First-principles data

formula & space group & case & theory & remark & result & observed \\
\hline
Pd2Cd5Ag & Cmmm & - & DFT (LDA) & - & bulk modulus 126 GPa & - \\
MgZnSn2As4 & I-4 & +2% biaxial strain in the (100) plane, other dimensions held & PET-OMat-S (machine-learned potential) & without LO-TO splitting & highest phonon wavenumber at q = 0 (without LO–TO splitting) 269 cm⁻¹ & - \\
ZrSn$_{3}$S$_{3}$Se$_{5}$ & P3m1 & - & r2SCAN-L & doubtful: it includes the strain energy of another functional's geometry & heat of formation -0.73 eV atom⁻¹ & - \\
NaSbSe$_{2}$ & R3m & - & PET-OMAD-S (machine-learned potential) & - & volume 25.8 Å3/atom & - \\
Sn$_{3}$Se$_{2}$Te & P2$_{1}$/m & - & MACE-MPA-0 (machine-learned potential) & - & min. optical phonon freq. at Γ (imag. as negative) 21.90 cm⁻¹ & - \\
In$_{6}$P$_{4}$SbAs & Cm & - & DFT-PBEsol & - & volume 27.3 Å3/atom & - \\
half-Heusler ZrRhBi & - & - & hybrid DFT (HSE06) & - & calculated band gap 1.36 eV & - \\
YGaCO & R$\bar{3}$m & - & DFT (LDA) & - & volume 13.1 Å3/atom & - \\
NaIBr$_{6}$ & R$\bar{3}$ & - & PBEsol+SOC & - & effective mass of electrons 3.97 m_0 & - \\
SrCo$_{2}$Al$_{3}$ & P6/mmm & - & AM05 & doubtful & electronic DOS in a window of about ±0.2 eV centered on the Fermi energy 0.718 states/eV per atom & - \\
BaSrS$_{2}$O$_{8}$ & R$\bar{3}$ & P = 15 GPa & PET-MAD-S 1.6+D3(BJ) (machine-learned potential) & without LO-TO splitting & highest phonon wavenumber at q = 0 (without LO–TO splitting) 1190 cm⁻¹ & - \\
A-type Y2O3 & P-3m1 & - & rVV10 & without LO-TO splitting & highest phonon wavenumber at q = 0 (without LO–TO splitting) 491 cm⁻¹ & Y2O3 (Ia-3): highest zone-centre phonon = 592 cm⁻¹ (powder, Raman) \\
SnBi2Se2Te2 & R3m & +1.6% biaxial strain in the (0001) plane & r2SCAN+rVV10 & - & volume 31.6 Å3/atom & - \\
Ga$_{3}$In$_{2}$As$_{4}$Sb & Imm2 & - & DFT-PBEsol & - & min. optical phonon freq. at Γ (imag. as negative) 34.38 cm⁻¹ & - \\
BeZn5O6 & P31m & - & DFT-PBEsol & - & longitudinal wave speed c$_{L}$ in a polycrystal 6.317 km s⁻¹; isotropic aggregate V$_{S}$ 3.024 km s⁻¹; Debye temperature from elastic constants 458.4 K & - \\
PdRh$_{3}$Co$_{6}$ & Amm2 & - & DFT-PBEsol & - & volume 11.9 Å3/atom & - \\
Zn2GeSiN4 & I-42m & - & TM & - & reciprocal of the direction-averaged inverse hole effective mass 1.259 m_0 & - \\
CsRbTe$_{2}$ & Pmc2$_{1}$ & +2% biaxial strain parallel to (001) & DFT (r2SCAN) & - & strain-induced change in total energy 2.113 meV atom⁻¹; ⟨σ$_{∥}$⟩ (tension positive) 0.369 GPa & - \\
hcp Sc & P6$_{3}$/mmc & - & MACE-MPA-0 (machine-learned potential) & - & volume 24.3 Å3/atom & volume = 24.97 Å³/atom (diffraction) \\
Ba$_{2}$VO$_{4}$ & I4/mmm & - & DFT (r2SCAN) & - & volume 15.2 Å3/atom & - \\
BaY & P$\bar{3}$m1 & - & DFT-PBEsol & - & heat of formation 0.15 eV atom⁻¹ & - \\
In$_{2}$Al$_{3}$P$_{5}$ & I$\bar{4}$m2 & - & GFN1-xTB (tight binding) & - & volume 23.4 Å3/atom & - \\
Y2ZnIn & P4/mmm & -2.4% uniaxial strain along [001] & WC & - & electronic DOS in a window of about ±0.2 eV centered on the Fermi energy 0.737 states/eV per atom; average Fermi velocity 3.060 10⁵ m/s & - \\
BaFeRhP2 & I-4m2 & - & DFT (r2SCAN) & without LO-TO splitting & highest phonon wavenumber at q = 0 (without LO–TO splitting) 401 cm⁻¹ & - \\
InGa$_{4}$Sb$_{3}$P$_{2}$ & Imm2 & - & hybrid DFT (HSE06) & - & volume 26.3 Å3/atom & - \\
GaAlNP & P3m1 & +4.5% uniaxial strain parallel to [0001] & MACE-MPA-0+D3(BJ) (machine-learned potential) & - & volume 15.6 Å3/atom & - \\
MgYNO & Pmc2$_{1}$ & - & hybrid DFT (HSE06) & - & bulk modulus 124 GPa & - \\
ZrHf$_{2}$SSe$_{5}$ & P3m1 & P = 1 GPa & rVV10 & - & calculated band gap 0.30 eV & - \\
CdIn$_{2}$SiN$_{4}$ & I$\bar{4}$2m & - & PET-OMat-S (machine-learned potential) & - & min. optical phonon freq. at Γ (imag. as negative) 115.0 cm⁻¹ & - \\
ScIn$_{2}$AlN$_{4}$ & Cmmm & - & PET-MAD-S 1.6 (machine-learned potential) & without LO-TO splitting & highest phonon wavenumber at q = 0 (without LO–TO splitting) 684 cm⁻¹ & - \\
SrSbBiO$_{6}$ & P312 & - & DFT-PBEsol & - & volume 15.3 Å3/atom & - \\
Hf2Ta2CN3 & P3m1 & - & DFT-PBEsol & without LO-TO splitting & highest phonon wavenumber at q = 0 (without LO–TO splitting) 716 cm⁻¹ & - \\